Simulation summary

Q: What does PBE give for ScGe (scandium monogermanide) (Cmcm) (under biaxial strain of +0.5% in the (100) plane)?
A: The average DOS within approximately ±0.2 eV of the Fermi level is 0.510 states/eV per atom and the average Fermi velocity is 4.373 10⁵ m/s.

Task: estimate the PBEsol result for Ni2MnGe (Fm-3m) (with the lattice vectors of Ni2MnSn).
Answer: average DOS within approximately ±0.2 eV of the Fermi level 0.711 states/eV per atom, average Fermi velocity 4.025 10⁵ m/s, spin polarization P close to the Fermi level -20.00 % and maximum spin magnetic moment on a single atom 3.639 μ_B

Q: What does MACE-MPA-0+D3(BJ) (machine-learned potential) give for NbOI2 (niobium oxydiiodide) (C2) (-2% [001] uniaxial strain) (remark: without LO-TO splitting)?
A: The maximum zone-center phonon frequency (no LO-TO splitting) is 475 cm^-1.
As measured, unstrained NbOI2 (C2) has a highest zone-centre phonon of 612 cm⁻¹ (Raman).

Task: estimate the PBEsol result for ThCN (C2/m) (under biaxial strain of -1% in the (100) plane) (remark: without LO-TO splitting).
Answer: maximum zone-center phonon frequency (no LO-TO splitting) 1841 cm^-1

Task: estimate the PBEsol result for YSc2InN4 (P2/m).
Answer: shortest N–X distance (X in the first shell) 2.232 angstrom and d_max from N to its first coordination shell 2.397 angstrom

Task: estimate the PBE result for HoCo5Si (P63/mmc).
Answer: mean atomic volume 12.9 Å³/atom

Task: estimate the MACE-MPA-0+D3(BJ) (machine-learned potential) result for Al2TeSe (R3m).
Answer: G_VRH 16.24 GPa, Hill Young's modulus E_H 41.19 GPa, elastic stiffness constant C11 69.09 GPa, elastic stiffness constant C12 23.25 GPa, elastic stiffness constant C13 15.96 GPa and elastic stiffness constant C33 35.23 GPa

Task: estimate the PBE result for zinc-blende ZnS (F-43m).
Answer: mean atomic volume 20.2 Å³/atom
Experiment gives it a volume of 19.09 Å³/atom (diffraction).